Calculated properties

At the r2SCAN0 level, GaAl₅N₆ [Amm2, No. 38] shows a computed widest gap in the density of states around EF of 5.404 eV and a computed highest occupied to lowest unoccupied eigenvalue gap of 5.404 eV. At the PBE0-1/3 level, V(Sr) (q = 0) (site 1 of 2) in Sr₄RuGaO₈ [Cmmm, No. 65] (28-atom cell) (remark: not the ground state; doubtful: the run may have ended in a false, metastable or unconverged electronic or spin state) shows a computed widest gap in the density of states around EF of 1.408 eV, a computed highest occupied to lowest unoccupied eigenvalue gap of 0.000 eV and a max. atomic spin moment ms of 1.452 μB. At the TM level, Ge(C) in 3R β-CuCNS [R3m, No. 160] (1 in 13) shows a computed widest gap in the density of states around EF of 1.459 eV and a computed highest occupied to lowest unoccupied eigenvalue gap of 0.475 eV. As measured, undoped CuCNS (beta, hexagonal (rhombohedral), R3m) has a band gap of 3.6 eV (powder, UV-visible absorption). At the HSE06+SOC level, Cr(Mg) in magnesium carbodiimide [R3̄m, No. 166] (1 in 16) (remark: doubtful) shows a computed widest gap in the density of states around EF of 2.383 eV. According to PBEsol+D3, Bi(Si) in AgCuCdSiTe₄ [I4̄, No. 82] (1 in 5) has a computed widest gap in the density of states around EF of 0.415 eV and a computed highest occupied to lowest unoccupied eigenvalue gap of 0.000 eV. According to DFT-HSE06, Ge(Sb) (site 1 of 8) in In₃Ga₄AlSb₈ [Pm, No. 6] (1 in 16) has a computed widest gap in the density of states around EF of 0.326 eV and a computed highest occupied to lowest unoccupied eigenvalue gap of 0.000 eV. According to DFT-HSE06, Cl(S) in Hg₂ZnSTe₂ [I4̄m2, No. 119] (1 in 5) has a computed widest gap in the density of states around EF of 0.566 eV and a computed highest occupied to lowest unoccupied eigenvalue gap of 0.000 eV. According to HSE06+D3(BJ), Cu substituting for Zn in ZnBr2 [P42/nmc] (1 in 8) has a computed widest gap in the density of states around EF of 3.487 eV, a computed highest occupied to lowest unoccupied eigenvalue gap of 0.000 eV, a net spin magnetization integrated over the cell of 1 μB and a max. atomic spin moment ms of 0.409 μB.